Relaxed structures from a DFT study of interstitial B in GeAsSe (Pnna)

They can include metastable forms and reference structures, such as a clean host or a free molecule. Learned potentials proposed many of the starting structures, and made any amorphous part.

A periodic cell (As16BGe16Se16, charge -3), relaxed in r2SCAN+rVV10 with forces of up to 0.14 eV/Å left:
49
Lattice="10.1717 0 0 0 10.1885 0 0 0 11.9088" pbc="T T T"
As 9.663 4.369 1.254
Se 5.415 8.628 1.277
Se 1.897 1.489 1.392
As 3.007 5.862 1.389
Se 0.202 8.46 1.358
Se 7.435 1.521 1.526
As 4.685 4.06 1.546
As 7.741 5.835 1.749
Ge 3.452 2.435 2.911
Ge 1.212 5.08 2.913
Ge 3.991 7.569 2.871
Ge 1.03 10.077 2.947
Ge 6.323 10.147 2.853
Ge 8.967 7.492 3.03
Ge 8.802 2.555 3.315
Ge 6.22 4.817 3.345
As 4.559 0.82 4.395
As 2.861 9.185 4.354
Se 2.129 3.565 4.52
As 7.831 9.071 4.488
Se 0.374 6.572 4.574
Se 5.254 6.562 4.623
As 9.573 0.587 4.701
Se 6.955 3.193 4.863
Se 9.918 3.427 7.145
Se 8.074 6.646 7.145
As 7.224 0.883 7.348
Se 4.634 3.433 7.326
Se 3.062 6.757 7.394
As 5.511 9.273 7.448
As 2.281 0.854 7.54
As 0.563 9.244 7.484
Ge 9.241 5.174 8.62
Ge 3.926 5.085 8.842
Ge 6.694 7.633 8.819
Ge 8.971 0.083 8.88
Ge 1.181 2.602 8.878
Ge 6.343 2.643 8.909
Ge 1.52 7.566 9.063
Ge 3.934 10.161 9.166
B 0.619 5.853 9.845
As 2.054 4.421 10.315
As 7.643 4.513 10.407
As 5.69 6.02 10.351
Se 8.057 8.741 10.416
Se 9.847 1.63 10.464
Se 4.934 1.549 10.593
Se 2.936 8.624 10.684
As 9.554 6.222 11.46

A periodic cell (As16BGe16Se16, charge -2, atomic moments summing to 0.6 μB), relaxed in r2SCAN+rVV10 with forces of up to 0.18 eV/Å left:
49
Lattice="10.1717 0 0 0 10.1885 0 0 0 11.9088" pbc="T T T"
As 9.819 4.489 1.238
Se 5.444 8.679 1.298
Se 2.057 1.645 1.439
Se 7.361 1.609 1.43
As 3.122 5.918 1.405
Se 0.107 8.91 1.36
As 7.937 6.019 1.526
As 4.787 4.098 1.602
Ge 6.354 0.048 2.844
Ge 1.315 5.156 2.948
Ge 4.065 7.637 2.929
Ge 1.138 0.083 2.988
Ge 3.568 2.547 3.034
Ge 9.02 7.69 2.954
Ge 8.862 2.616 3.095
Ge 6.412 5.018 3.199
As 4.638 0.863 4.449
As 2.912 9.26 4.393
Se 0.418 6.735 4.482
As 7.906 9.232 4.494
Se 2.165 3.658 4.598
Se 5.468 6.672 4.609
As 9.626 0.799 4.657
Se 7.205 3.428 4.724
Se 9.682 3.416 7.229
Se 7.936 6.561 7.215
Se 3.026 6.729 7.191
Se 4.782 3.464 7.267
As 2.165 0.8 7.443
As 0.415 9.22 7.388
As 7.226 0.856 7.533
As 5.475 9.28 7.504
Ge 3.833 5.083 8.689
Ge 1.051 2.513 8.8
Ge 9.018 5.114 8.792
Ge 1.431 7.476 8.836
Ge 6.601 7.592 8.88
Ge 6.146 2.519 8.989
Ge 8.965 10.129 9.03
Ge 3.774 10.118 9.113
B 0.558 5.807 9.758
As 2.001 4.338 10.142
As 5.49 5.944 10.32
As 7.259 4.241 10.375
Se 9.867 1.541 10.522
Se 8.059 8.53 10.517
Se 4.65 1.57 10.597
Se 2.784 8.516 10.558
As 0.614 6.397 11.717

A periodic cell (As16BGe16Se16, charge -1), relaxed in r2SCAN+rVV10 with forces of up to 0.16 eV/Å left:
49
Lattice="10.1717 0 0 0 10.1885 0 0 0 11.9088" pbc="T T T"
Se 0.355 8.473 1.332
Se 5.408 8.558 1.292
Se 2.086 1.536 1.353
Se 7.245 1.577 1.389
As 2.938 5.868 1.523
As 4.704 4.158 1.626
As 9.704 4.164 1.676
As 7.923 5.841 1.765
Ge 6.306 10.131 2.811
Ge 1.203 10.121 2.853
Ge 3.548 2.473 2.978
Ge 3.997 7.579 2.951
Ge 9.104 7.565 3.031
Ge 8.621 2.482 3.116
Ge 1.276 5.054 3.184
Ge 6.284 4.971 3.354
As 4.651 0.831 4.433
As 7.97 9.24 4.412
As 2.918 9.255 4.406
As 9.727 0.795 4.504
Se 2.203 3.472 4.665
Se 0.406 6.658 4.686
Se 5.368 6.684 4.681
Se 7.193 3.368 4.831
Se 9.837 3.295 7.147
Se 7.928 6.612 7.066
Se 3.08 6.633 7.266
Se 4.687 3.341 7.419
As 0.59 9.324 7.408
As 7.248 0.841 7.458
As 5.464 9.277 7.469
As 2.292 0.945 7.576
Ge 9.106 5.116 8.495
Ge 3.814 5.026 8.845
Ge 1.522 7.536 8.835
Ge 6.555 7.521 8.759
Ge 9.026 10.165 8.921
Ge 6.317 2.531 9.043
Ge 1.065 2.595 8.959
Ge 3.882 10.137 9.181
B 0.454 5.959 9.625
As 1.833 4.536 10.326
As 7.531 4.465 10.323
As 5.578 5.951 10.364
Se 8.069 8.514 10.433
Se 9.803 1.518 10.549
Se 2.884 8.491 10.567
Se 4.928 1.423 10.699
As 9.36 6.571 11.155

A periodic cell (As16BGe16Se16, charge -1, atomic moments summing to 1.1 μB), relaxed in r2SCAN+rVV10 with forces of up to 0.30 eV/Å left:
49
Lattice="10.1717 0 0 0 10.1885 0 0 0 11.9088" pbc="T T T"
Se 5.46 8.526 1.295
Se 7.285 1.53 1.392
Se 2.069 1.559 1.371
Se 0.318 8.598 1.367
As 9.708 4.197 1.548
As 2.95 5.854 1.466
As 4.707 4.131 1.59
As 7.909 5.869 1.687
Ge 6.336 10.109 2.82
Ge 3.993 7.565 2.914
Ge 1.19 10.181 2.914
Ge 3.558 2.478 2.98
Ge 9.083 7.582 3.017
Ge 8.659 2.497 3.103
Ge 1.264 5.049 3.099
Ge 6.285 4.978 3.295
As 4.645 0.8 4.409
As 2.913 9.221 4.401
As 7.94 9.197 4.462
As 9.673 0.777 4.557
Se 2.197 3.511 4.638
Se 0.395 6.631 4.625
Se 5.34 6.647 4.659
Se 7.169 3.375 4.779
Se 9.772 3.378 7.177
Se 8.008 6.66 7.19
Se 3.047 6.762 7.238
Se 4.765 3.454 7.277
As 2.206 0.836 7.493
As 7.249 0.883 7.493
As 0.454 9.271 7.476
As 5.501 9.303 7.505
Ge 9.082 5.115 8.649
Ge 3.84 5.092 8.711
Ge 1.083 2.55 8.857
Ge 1.476 7.515 8.888
Ge 6.625 7.605 8.875
Ge 6.193 2.548 8.968
Ge 3.825 10.144 9.136
Ge 8.948 10.181 9.051
B 0.577 5.814 9.726
As 1.994 4.398 10.201
As 7.36 4.283 10.304
As 5.543 5.938 10.309
Se 9.854 1.583 10.545
Se 4.753 1.563 10.62
Se 2.863 8.534 10.579
Se 8.009 8.606 10.557
As 9.919 6.301 11.524

A periodic cell (As32BGe32Se32, charge -1), relaxed in r2SCAN+rVV10:
97
Lattice="10.1717 10.1885 0 10.1717 -10.1885 0 10.1717 0 -11.9088" pbc="T T T"
Se 15.614 -1.613 -10.609
Se 20.737 -1.634 -10.578
Se 25.826 -1.648 -10.552
Se 27.664 1.535 -10.573
Se 17.442 1.592 -10.56
Se 22.541 1.573 -10.594
Se 12.352 1.537 -10.544
Se 20.74 8.536 -10.539
As 14.859 -5.975 -10.366
As 13.093 -4.243 -10.37
As 19.976 -6.008 -10.312
As 18.239 -4.251 -10.339
As 23.343 -4.277 -10.313
As 14.933 4.182 -10.257
As 19.899 4.218 -10.271
As 18.111 5.911 -10.148
Ge 16.535 -0.037 -9.11
Ge 21.638 -0.021 -9.106
Ge 26.732 -0.039 -9.08
Ge 11.434 -0.029 -9.022
Ge 18.864 -7.673 -8.885
Ge 14.187 -2.557 -8.943
Ge 19.327 -2.579 -8.901
Ge 24.409 -2.591 -8.876
Ge 13.778 2.5 -8.904
Ge 18.828 2.518 -8.86
Ge 23.956 2.533 -8.934
Ge 19.318 7.609 -8.853
Ge 16.529 -5.1 -8.763
Ge 21.655 -5.131 -8.716
Ge 21.627 5.079 -8.719
Ge 16.513 5.015 -8.526
As 8.041 -0.898 -7.453
As 13.138 -0.896 -7.456
As 18.215 -0.893 -7.498
As 23.316 -0.874 -7.495
As 14.888 0.836 -7.482
As 19.975 0.841 -7.49
As 25.06 0.872 -7.5
As 9.765 0.86 -7.427
Se 17.41 -6.698 -7.268
Se 15.618 -3.499 -7.288
Se 22.561 3.482 -7.254
Se 10.591 -3.52 -7.201
Se 20.76 -3.517 -7.239
Se 12.384 3.466 -7.231
Se 17.431 3.359 -7.105
Se 15.597 6.686 -7.142
Se 18.135 -3.481 -4.831
Se 9.769 3.306 -4.787
Se 13.266 6.753 -4.69
Se 14.958 -6.778 -4.594
Se 8.021 -3.55 -4.619
Se 13.196 -3.54 -4.595
Se 14.855 3.45 -4.555
Se 20.052 3.48 -4.612
As 20.876 -0.837 -4.505
As 5.503 -0.926 -4.362
As 10.649 -0.89 -4.375
As 15.661 -0.828 -4.402
As 7.246 0.804 -4.405
As 12.364 0.891 -4.35
As 17.445 0.904 -4.399
As 22.629 0.905 -4.399
Ge 9.097 5.146 -3.435
Ge 14.119 -5.15 -3.12
Ge 8.961 -5.114 -3.128
Ge 16.766 -2.599 -3.125
Ge 13.941 5.119 -3.123
Ge 11.673 7.574 -3.103
Ge 11.333 -7.641 -2.966
Ge 6.61 -2.585 -2.952
Ge 11.754 -2.566 -2.964
Ge 11.197 2.61 -3.005
Ge 19.226 0.03 -2.919
Ge 16.343 2.546 -2.93
Ge 6.335 2.57 -2.905
Ge 8.937 -0.024 -2.811
Ge 3.875 -0.023 -2.735
Ge 14.022 0.015 -2.744
B 10.634 5.977 -2.325
As 12.009 4.536 -1.655
As 15.816 -4.214 -1.56
As 7.577 4.458 -1.578
As 7.27 -5.965 -1.521
As 12.406 -5.972 -1.515
As 10.647 -4.234 -1.539
As 15.669 5.942 -1.526
Se 18.262 -1.625 -1.424
Se 9.899 -8.633 -1.327
Se 2.813 -1.625 -1.346
Se 8.052 -1.63 -1.31
Se 13.126 -1.598 -1.275
Se 4.83 1.57 -1.275
Se 9.831 1.588 -1.327
Se 14.992 1.553 -1.236
As 9.43 6.592 -0.747

A periodic cell (As16BGe16Se16, charge -3), relaxed in r2SCAN+rVV10 with forces of up to 0.12 eV/Å left:
49
Lattice="10.1717 0 0 0 10.1885 0 0 0 11.9088" pbc="T T T"
As 9.838 4.5 1.198
As 3.037 6.021 1.314
Se 5.395 8.745 1.297
Se 7.454 1.6 1.443
As 7.986 6.066 1.442
Se 0.304 8.884 1.421
Se 2.015 1.726 1.513
As 4.743 4.206 1.543
Ge 6.375 0.071 2.831
Ge 1.325 5.181 2.912
Ge 3.986 7.712 2.935
Ge 9.081 7.702 2.91
Ge 3.618 2.637 3.008
Ge 1.138 0.158 3.092
Ge 6.393 5.123 3.136
Ge 8.853 2.677 3.169
As 4.703 0.97 4.439
As 2.966 9.389 4.449
Se 0.386 6.693 4.491
As 7.913 9.206 4.456
Se 2.254 3.762 4.601
Se 5.433 6.743 4.592
As 9.572 0.816 4.728
Se 7.085 3.482 4.686
Se 9.67 3.372 7.215
Se 7.922 6.494 7.205
Se 3.05 6.684 7.232
Se 4.798 3.408 7.291
As 2.178 0.74 7.425
As 0.431 9.159 7.373
As 7.204 0.821 7.513
As 5.459 9.234 7.503
Ge 3.832 5.015 8.722
Ge 1.066 2.463 8.769
Ge 9.034 5.07 8.796
Ge 1.428 7.417 8.861
Ge 6.589 7.535 8.87
Ge 6.151 2.461 9.018
Ge 8.959 10.079 8.988
Ge 3.762 10.072 9.123
B 0.569 5.743 9.805
As 1.99 4.267 10.156
As 5.499 5.896 10.343
As 7.27 4.191 10.388
Se 9.884 1.469 10.487
Se 8.066 8.482 10.482
Se 4.647 1.512 10.624
Se 2.76 8.489 10.582
As 0.446 6.424 11.726

A periodic cell (As16BGe16Se16, atomic moments summing to 0.6 μB), relaxed in r2SCAN+rVV10 with forces of up to 0.13 eV/Å left:
49
Lattice="10.1717 0 0 0 10.1885 0 0 0 11.9088" pbc="T T T"
Se 5.419 8.527 1.296
Se 2.13 1.526 1.351
Se 7.23 1.552 1.371
Se 0.384 8.498 1.39
As 4.713 4.132 1.621
As 9.719 4.147 1.649
As 2.939 5.833 1.552
As 7.942 5.835 1.724
Ge 6.324 10.099 2.809
Ge 1.236 10.151 2.874
Ge 3.575 2.457 2.998
Ge 9.104 7.55 3.049
Ge 3.997 7.56 2.953
Ge 8.618 2.471 3.074
Ge 1.266 5.017 3.202
Ge 6.294 4.971 3.325
As 4.666 0.784 4.43
As 2.914 9.223 4.422
As 7.971 9.222 4.433
As 9.716 0.796 4.482
Se 2.183 3.416 4.67
Se 0.385 6.618 4.7
Se 5.388 6.673 4.671
Se 7.215 3.369 4.795
Se 7.913 6.621 7.094
Se 9.808 3.332 7.169
Se 3.107 6.694 7.219
Se 4.705 3.411 7.373
As 0.556 9.359 7.388
As 7.272 0.865 7.524
As 5.487 9.305 7.528
As 2.276 0.954 7.553
Ge 9.048 5.116 8.533
Ge 3.795 5.075 8.805
Ge 6.553 7.514 8.798
Ge 1.521 7.563 8.769
Ge 1.066 2.608 8.945
Ge 6.213 2.526 9.008
Ge 9.055 10.181 8.985
Ge 3.845 10.165 9.187
B 0.472 5.969 9.589
As 7.404 4.282 10.281
As 1.846 4.542 10.29
As 5.559 5.904 10.355
Se 2.839 8.515 10.549
Se 8.083 8.514 10.491
Se 9.834 1.554 10.577
Se 4.836 1.518 10.693
As 9.57 6.662 11.19

A periodic cell (As32BGe32Se32, atomic moments summing to 0.6 μB), relaxed in r2SCAN+rVV10:
97
Lattice="10.1717 10.1885 0 10.1717 -10.1885 0 10.1717 0 -11.9088" pbc="T T T"
Se 15.61 -1.595 -10.633
Se 20.749 -1.619 -10.606
Se 25.849 -1.633 -10.573
Se 12.38 1.573 -10.564
Se 17.442 1.608 -10.601
Se 22.54 1.601 -10.618
Se 27.675 1.552 -10.609
Se 10.613 -1.601 -10.504
As 14.854 -5.95 -10.394
As 13.093 -4.215 -10.376
As 18.244 -4.228 -10.377
As 19.983 -5.983 -10.348
As 23.345 -4.252 -10.334
As 14.934 4.207 -10.295
As 19.924 4.235 -10.308
As 18.15 5.947 -10.217
Ge 16.548 -0.019 -9.142
Ge 21.647 -0.002 -9.136
Ge 26.745 -0.014 -9.108
Ge 14.196 -2.531 -8.956
Ge 11.478 0.035 -9.018
Ge 23.961 2.554 -8.96
Ge 18.867 -7.643 -8.928
Ge 19.333 -2.56 -8.934
Ge 24.421 -2.568 -8.902
Ge 13.801 2.534 -8.914
Ge 18.84 2.533 -8.91
Ge 19.325 7.632 -8.858
Ge 16.534 -5.077 -8.798
Ge 21.655 -5.111 -8.74
Ge 21.63 5.093 -8.729
Ge 16.535 5.053 -8.599
As 8.053 -0.861 -7.469
As 13.164 -0.864 -7.462
As 18.223 -0.876 -7.532
As 23.327 -0.851 -7.524
As 9.779 0.903 -7.461
As 14.919 0.865 -7.502
As 19.978 0.863 -7.527
As 25.073 0.893 -7.531
Se 17.416 -6.678 -7.305
Se 15.623 -3.488 -7.306
Se 20.754 -3.5 -7.264
Se 12.385 3.486 -7.252
Se 22.566 3.495 -7.271
Se 10.574 -3.518 -7.206
Se 17.45 3.409 -7.17
Se 15.637 6.708 -7.189
Se 18.117 -3.511 -4.815
Se 9.758 3.35 -4.77
Se 13.291 6.761 -4.768
Se 14.938 -6.701 -4.631
Se 8.01 -3.507 -4.627
Se 13.152 -3.503 -4.61
As 20.841 -0.82 -4.562
Se 14.871 3.461 -4.582
Se 20.006 3.494 -4.624
As 5.508 -0.882 -4.387
As 10.622 -0.856 -4.372
As 15.66 -0.845 -4.359
As 7.261 0.855 -4.402
As 12.361 0.9 -4.358
As 17.426 0.897 -4.374
As 22.586 0.927 -4.444
Ge 9.038 5.131 -3.384
Ge 13.961 5.145 -3.174
Ge 11.674 7.575 -3.213
Ge 8.928 -5.09 -3.141
Ge 14.053 -5.109 -3.129
Ge 16.758 -2.635 -3.106
Ge 11.292 -7.63 -2.988
Ge 6.606 -2.541 -2.958
Ge 11.719 -2.54 -2.962
Ge 6.209 2.545 -2.969
Ge 11.21 2.624 -3.014
Ge 19.223 0.022 -2.921
Ge 16.328 2.565 -2.922
Ge 3.833 -0.009 -2.794
Ge 8.937 0.019 -2.784
Ge 14.005 0.028 -2.731
B 10.653 5.986 -2.363
As 7.41 4.269 -1.652
As 12.042 4.549 -1.693
As 15.77 -4.247 -1.557
As 12.36 -5.959 -1.53
As 7.247 -5.927 -1.525
As 10.61 -4.215 -1.548
As 15.648 5.984 -1.546
Se 18.285 -1.644 -1.411
Se 12.968 8.556 -1.424
Se 9.898 -8.645 -1.33
Se 8.034 -1.587 -1.302
Se 13.104 -1.588 -1.273
Se 4.766 1.593 -1.306
Se 9.832 1.642 -1.32
Se 14.951 1.592 -1.24
As 9.671 6.705 -0.724

A periodic cell (As16BGe16Se16, charge -2, atomic moments summing to 0.6 μB), relaxed in r2SCAN+rVV10 with forces of up to 0.13 eV/Å left:
49
Lattice="10.1717 0 0 0 10.1885 0 0 0 11.9088" pbc="T T T"
Se 2 1.526 1.333
Se 0.281 8.47 1.35
Se 5.417 8.584 1.294
Se 7.274 1.56 1.413
As 2.968 5.876 1.442
As 9.636 4.322 1.467
As 4.691 4.118 1.587
As 7.783 5.898 1.769
Ge 6.293 10.155 2.83
Ge 3.477 2.471 2.936
Ge 3.974 7.589 2.909
Ge 1.108 10.133 2.866
Ge 1.226 5.103 3.029
Ge 9.022 7.563 3.041
Ge 8.675 2.523 3.128
Ge 6.225 4.932 3.356
As 4.578 0.835 4.405
As 2.859 9.238 4.368
As 7.915 9.217 4.447
As 9.663 0.756 4.573
Se 2.114 3.527 4.57
Se 0.377 6.63 4.633
Se 5.271 6.637 4.67
Se 7.128 3.335 4.828
Se 8.007 6.606 7.123
Se 9.872 3.346 7.161
Se 4.681 3.375 7.324
Se 3.072 6.701 7.348
As 7.238 0.842 7.412
As 0.558 9.251 7.477
As 5.503 9.258 7.476
As 2.277 0.856 7.552
Ge 9.195 5.136 8.578
Ge 3.908 5.032 8.814
Ge 6.655 7.574 8.822
Ge 8.98 0.011 8.934
Ge 1.136 2.563 8.911
Ge 6.345 2.591 8.958
Ge 1.528 7.526 8.986
Ge 3.913 10.138 9.175
B 0.584 5.845 9.766
As 2.008 4.419 10.298
As 7.63 4.482 10.41
As 5.656 5.962 10.353
Se 8.099 8.591 10.443
Se 9.838 1.568 10.515
Se 4.898 1.527 10.619
Se 2.905 8.569 10.646
As 9.544 6.225 11.392

A periodic cell (As32BGe32Se32, charge -3), relaxed in r2SCAN+rVV10:
97
Lattice="10.1717 10.1885 0 10.1717 -10.1885 0 10.1717 0 -11.9088" pbc="T T T"
Se 15.696 -1.559 -10.623
Se 25.761 -1.581 -10.565
Se 12.322 1.545 -10.593
Se 22.432 1.537 -10.606
Se 27.653 1.55 -10.603
As 19.835 4.437 -10.643
Se 20.623 8.54 -10.634
As 13.168 -4.192 -10.515
Se 20.703 -1.634 -10.522
As 25.028 4.191 -10.453
As 18.237 -4.266 -10.362
Se 17.622 1.644 -10.402
As 19.981 -6.013 -10.341
As 23.348 -4.274 -10.325
As 14.94 4.183 -10.246
As 17.953 5.944 -10.102
Ge 11.406 -0.058 -9.104
Ge 16.615 0.004 -9.086
Ge 26.686 0.011 -9.089
Ge 14.229 -2.542 -9.027
Ge 21.532 0.006 -9.018
Ge 23.875 2.555 -9.017
Ge 21.565 5.17 -9
Ge 18.86 -7.669 -8.915
Ge 19.29 -2.617 -8.874
Ge 24.376 -2.562 -8.882
Ge 13.764 2.482 -8.949
Ge 19.231 7.641 -8.907
Ge 16.503 -5.132 -8.823
Ge 21.652 -5.13 -8.74
Ge 19.007 2.667 -8.621
Ge 16.48 4.947 -8.439
As 7.998 -0.874 -7.47
As 13.127 -0.921 -7.547
As 23.288 -0.846 -7.486
As 14.87 0.834 -7.518
As 9.761 0.853 -7.471
As 24.995 0.933 -7.533
As 18.152 -1 -7.436
Se 22.471 3.614 -7.432
Se 17.396 -6.702 -7.302
Se 15.577 -3.554 -7.335
Se 10.594 -3.497 -7.348
As 19.889 0.706 -7.313
Se 12.363 3.444 -7.27
Se 20.746 -3.555 -7.231
Se 15.537 6.694 -7.142
Se 17.211 3.251 -6.991
Se 8.036 -3.522 -4.674
Se 18.216 -3.414 -4.713
Se 9.754 3.419 -4.75
Se 20.086 3.533 -4.709
Se 14.915 -6.736 -4.643
Se 13.201 -3.488 -4.615
Se 14.83 3.538 -4.645
Se 13.168 6.807 -4.574
As 15.672 -0.829 -4.471
As 7.2 0.812 -4.47
As 12.329 0.886 -4.453
As 17.403 0.94 -4.52
As 5.463 -0.911 -4.381
As 10.621 -0.895 -4.448
As 20.808 -0.894 -4.382
As 22.57 0.849 -4.385
Ge 9.157 5.217 -3.295
Ge 8.974 -5.103 -3.196
Ge 14.16 -5.095 -3.147
Ge 11.211 2.59 -3.05
Ge 16.309 2.582 -3.051
Ge 13.948 5.12 -3.123
Ge 11.343 -7.591 -3.036
Ge 6.609 -2.569 -3.009
Ge 11.737 -2.535 -3.001
Ge 16.817 -2.465 -3.038
Ge 6.368 2.642 -2.958
Ge 8.906 -0.006 -2.894
Ge 19.11 0.134 -2.918
Ge 11.632 7.588 -2.88
Ge 14.005 0.035 -2.849
Ge 3.866 0.003 -2.718
B 10.73 5.885 -2.104
As 12.429 -5.944 -1.569
As 10.651 -4.224 -1.589
As 15.823 -4.125 -1.554
As 17.445 4.215 -1.61
As 12.118 4.422 -1.639
As 15.701 5.957 -1.574
Se 9.842 -8.472 -1.399
Se 8.053 -1.613 -1.373
Se 18.096 -1.321 -1.388
Se 9.819 1.575 -1.388
Se 14.927 1.618 -1.357
As 7.64 4.593 -1.446
Se 13.087 -1.521 -1.324
Se 4.867 1.607 -1.317
Se 2.873 -1.562 -1.235
As 9.529 6.279 -0.472

A periodic cell (As32BGe32Se32, charge -2, atomic moments summing to 0.5 μB), relaxed in r2SCAN+rVV10 with forces of up to 0.11 eV/Å left:
97
Lattice="10.1717 10.1885 0 10.1717 -10.1885 0 10.1717 0 -11.9088" pbc="T T T"
As 19.964 4.456 -10.67
Se 15.592 -1.481 -10.634
Se 25.768 -1.534 -10.59
Se 22.436 1.58 -10.577
Se 27.656 1.593 -10.563
As 13.135 -4.13 -10.487
Se 20.712 -1.597 -10.541
Se 10.601 -1.333 -10.487
Se 17.575 1.637 -10.497
As 18.225 -4.221 -10.355
Se 12.333 1.73 -10.436
As 25.004 4.244 -10.429
As 18.143 6.086 -10.373
As 19.967 -5.974 -10.293
As 23.322 -4.211 -10.339
As 14.929 4.259 -10.29
Ge 16.584 0.045 -9.113
Ge 26.689 0.034 -9.08
Ge 14.164 -2.444 -8.994
Ge 21.545 0.018 -9.015
Ge 23.89 2.586 -8.987
Ge 19.309 7.748 -8.965
Ge 18.82 -7.6 -8.857
Ge 19.283 -2.561 -8.897
Ge 24.394 -2.522 -8.911
Ge 11.432 0.176 -8.889
Ge 21.596 5.172 -8.946
Ge 16.476 -5.05 -8.814
Ge 13.838 2.636 -8.837
Ge 19.04 2.651 -8.801
Ge 21.653 -5.065 -8.715
Ge 16.611 5.106 -8.671
As 7.998 -0.857 -7.462
As 18.138 -0.946 -7.471
As 23.304 -0.837 -7.49
As 14.943 0.935 -7.473
As 25.007 0.948 -7.52
Se 10.537 -3.492 -7.355
As 13.173 -0.791 -7.437
As 19.874 0.77 -7.359
Se 22.494 3.628 -7.375
Se 17.342 -6.619 -7.276
Se 15.561 -3.455 -7.335
As 9.679 0.957 -7.345
Se 20.731 -3.471 -7.235
Se 17.361 3.454 -7.171
Se 12.438 3.618 -7.174
Se 15.65 6.741 -7.248
Se 7.984 -3.539 -4.673
Se 18.156 -3.542 -4.65
Se 9.659 3.406 -4.684
Se 14.939 3.48 -4.702
Se 19.97 3.471 -4.689
Se 13.215 6.763 -4.721
Se 14.882 -6.725 -4.615
Se 13.06 -3.557 -4.65
As 20.735 -0.946 -4.466
As 12.303 0.819 -4.479
As 17.394 0.851 -4.451
As 5.461 -0.896 -4.388
As 10.554 -0.919 -4.444
As 15.652 -0.898 -4.437
As 22.479 0.814 -4.445
As 7.198 0.864 -4.389
Ge 13.979 5.078 -3.255
Ge 8.891 -5.132 -3.19
Ge 13.993 -5.117 -3.139
Ge 11.203 2.529 -3.097
Ge 9.03 5.12 -3.14
Ge 11.604 7.469 -3.068
Ge 11.232 -7.669 -3.034
Ge 6.578 -2.577 -2.999
Ge 11.652 -2.575 -3.006
Ge 16.753 -2.566 -3.008
Ge 16.305 2.52 -3.009
Ge 13.974 -0.014 -2.851
Ge 19.089 -0.027 -2.868
Ge 6.138 2.535 -2.928
Ge 3.761 -0.058 -2.789
Ge 8.904 -0.017 -2.829
B 10.744 5.785 -2.134
As 12.181 4.33 -1.758
As 12.302 -6 -1.564
As 10.559 -4.251 -1.583
As 15.672 -4.224 -1.551
As 17.392 4.201 -1.576
As 7.276 4.25 -1.552
As 15.632 5.934 -1.606
Se 9.821 -8.618 -1.366
Se 9.869 1.549 -1.359
Se 14.867 1.577 -1.353
Se 12.954 8.53 -1.353
Se 7.998 -1.614 -1.341
Se 13.045 -1.584 -1.346
Se 18.114 -1.539 -1.347
Se 4.689 1.549 -1.297
As 10.348 6.461 -0.257

A periodic cell (As32BGe32Se32, charge -3), relaxed in r2SCAN+rVV10:
97
Lattice="10.1717 10.1885 0 10.1717 -10.1885 0 10.1717 0 -11.9088" pbc="T T T"
As 19.987 4.493 -10.733
Se 15.606 -1.498 -10.606
Se 25.75 -1.517 -10.574
Se 22.438 1.581 -10.56
As 23.342 6.051 -10.589
Se 20.679 -1.587 -10.508
Se 10.47 -1.245 -10.529
Se 17.602 1.637 -10.486
Se 27.666 1.59 -10.522
As 14.873 -5.989 -10.4
Se 12.289 1.752 -10.429
As 18.159 6.079 -10.427
As 19.949 -5.972 -10.27
As 18.2 -4.225 -10.308
As 23.305 -4.219 -10.328
As 14.917 4.264 -10.281
Ge 16.581 0.057 -9.108
Ge 14.144 -2.471 -8.986
Ge 21.516 0.04 -8.99
Ge 26.681 0.031 -9.046
Ge 23.902 2.581 -8.973
Ge 21.633 5.177 -9.012
Ge 19.279 7.752 -9.001
Ge 19.263 -2.559 -8.858
Ge 24.369 -2.516 -8.902
Ge 11.401 0.171 -8.895
Ge 18.822 -7.602 -8.811
Ge 16.46 -5.063 -8.761
Ge 13.817 2.643 -8.836
Ge 19.043 2.686 -8.775
Ge 21.641 -5.066 -8.695
Ge 16.629 5.122 -8.672
As 23.273 -0.837 -7.477
As 14.924 0.942 -7.477
As 24.983 0.931 -7.494
Se 10.567 -3.469 -7.427
As 8.003 -0.867 -7.445
As 18.119 -0.934 -7.44
As 13.159 -0.785 -7.448
Se 22.503 3.657 -7.385
Se 15.565 -3.443 -7.298
As 19.852 0.782 -7.33
As 9.679 0.949 -7.304
Se 17.367 -6.606 -7.217
Se 20.725 -3.477 -7.207
Se 17.303 3.419 -7.17
Se 12.417 3.607 -7.156
Se 15.612 6.743 -7.242
Se 7.98 -3.567 -4.666
Se 9.638 3.375 -4.656
Se 14.92 3.449 -4.662
Se 19.964 3.45 -4.687
Se 13.211 6.742 -4.691
Se 14.88 -6.752 -4.592
Se 13.063 -3.576 -4.639
Se 18.119 -3.591 -4.648
As 20.733 -0.963 -4.458
As 10.54 -0.952 -4.432
As 5.451 -0.917 -4.375
As 15.627 -0.927 -4.425
As 7.191 0.842 -4.366
As 12.292 0.781 -4.444
As 17.365 0.825 -4.441
As 22.482 0.794 -4.435
Ge 8.881 -5.163 -3.182
Ge 13.964 5.056 -3.217
Ge 13.988 -5.138 -3.123
Ge 11.202 2.508 -3.079
Ge 9.024 5.107 -3.107
Ge 11.22 -7.698 -3.031
Ge 6.571 -2.605 -2.993
Ge 11.643 -2.606 -2.995
Ge 16.741 -2.593 -3.004
Ge 16.291 2.488 -2.978
Ge 11.587 7.447 -3.047
Ge 19.07 -0.056 -2.871
Ge 6.135 2.514 -2.898
Ge 3.752 -0.089 -2.769
Ge 8.903 -0.037 -2.811
Ge 13.966 -0.039 -2.817
B 10.725 5.778 -2.095
As 12.152 4.321 -1.728
As 12.287 -6.029 -1.559
As 10.545 -4.279 -1.57
As 17.39 4.173 -1.559
As 15.638 5.91 -1.581
As 15.66 -4.242 -1.532
As 7.264 4.231 -1.521
Se 9.791 -8.634 -1.372
Se 18.128 -1.584 -1.354
Se 8.003 -1.65 -1.338
Se 13.039 -1.627 -1.329
Se 4.677 1.525 -1.28
Se 9.863 1.53 -1.338
Se 14.864 1.548 -1.309
Se 12.93 8.508 -1.327
As 10.529 6.458 -0.182
